At the revPBE+D3 level, a two-dimensional (2D) nanosheet of tetradymite-type Sb2SeTe2 (space group R-3m) (3 layers) shows an ionization energy of 4.61 eV.
According to r²SCAN, the (010) facet of In2GaAlSb4 (space group Cm) (6.8 Å film) has an ionization energy of 4.89 eV.
At the PBEsol level, the (110) facet of zinc-blende InN (7.0 Å film) shows an ionization energy of 5.36 eV.
According to rev-vdW-DF2, a sheet of WMoSe2Te2 (space group Cm) (1 layer) has an ionization energy of 5.12 eV.
According to LDA, the (11-20) facet of Hg3SeTe2 (space group P3m1) (9.1 Å film) has an ionization energy of 5.23 eV.
According to PBE, the (11-20) facet of NaAlSSe (space group R3m) (9.0 Å film) has an ionization energy of 4.79 eV.
According to HSEsol, a two-dimensional (2D) nanosheet of Bi2Te3 (space group R-3m) (2 layers) has an ionization energy of 5.33 eV. When Bi2Te3 (R-3m) is measured, the ionisation energy is 5.3 eV (photoemission threshold).
At the r²SCAN level, the (100) facet of In4GaSb5 (space group Imm2) (9.1 Å film) shows an ionization energy of 4.75 eV.
According to HSE06@PBE, the (11-20) facet of B4 ZnO (4.9 Å film) has an ionization energy of 7.51 eV. Measurements on ZnO (P63mc) find an ionisation energy of 7.3 eV (n-type, depends on adsorbed gases).
According to PBE+D3, the (100) facet of Ga4AlPAs4 (space group I-4m2) (4.0 Å film) has an ionization energy of 5.18 eV.
At the PBEsol level, the (11-20) facet of Ga3Al2P5 (space group R3m) (7.7 Å film) shows an ionization energy of 5.52 eV.
At the HSEsol level, the (11-20) surface of In2AlSb3 (space group P3m1) (9.0 Å film) shows an ionization energy of 5.13 eV.
According to PBE, a (110)-oriented slab of CsCl (about 8 Å thick) has an ionization energy of 5.40 eV.
According to PBE, the (010) facet of Mg4SeTe3 (space group Cm) (11.3 Å film) has an ionization energy of 5.84 eV.
At the PBEsol level, the (100) facet of zhangpeishanite (BaFCl) (4.3 Å film) shows an ionization energy of 7.26 eV.
At the PBEsol level, the (100) facet of SnSi2Ge3 (space group I-4m2) (8.1 Å film, hydrogen-capped) shows an ionization energy of 4.35 eV.
According to r²SCAN, the (10-10) surface of KSnAs (space group P63mc) (7.1 Å film) has an ionization energy of 3.21 eV.
At the HSE06@PBE level, a two-dimensional (2D) nanosheet of Ge2SSe (space group Pmc21) (2 layers) (remark: doubtful) shows an ionization energy of 4.94 eV. Experiment gives Ge2SSe (alloy, Pnma) an ionisation energy of 5.6 eV (XPS).
According to PBE, the (11-20) surface of CsK3Cl4 (space group R-3m) (6.9 Å film) has an ionization energy of 5.52 eV.
According to PBE+D4, the (100) surface of BaAl2Te4 (space group I422) (8.5 Å film) has an ionization energy of 5.46 eV.
According to PBEsol, a two-dimensional (2D) nanosheet of Pb4SSe2Te (remark: doubtful) has an ionization energy of 4.42 eV.
According to HSE06@PBE, the (100) facet of Tl2AlInSe4 (space group I-42m) (4.0 Å film) has an ionization energy of 6.08 eV.
According to r²SCAN, the (010) facet of SnGeO4 (space group Cmmm) (13.1 Å film) has an ionization energy of 7.78 eV.
At the PBE+D3 level, the (100) facet of theta-Al2O3 (11.5 Å film) shows an ionization energy of 6.92 eV.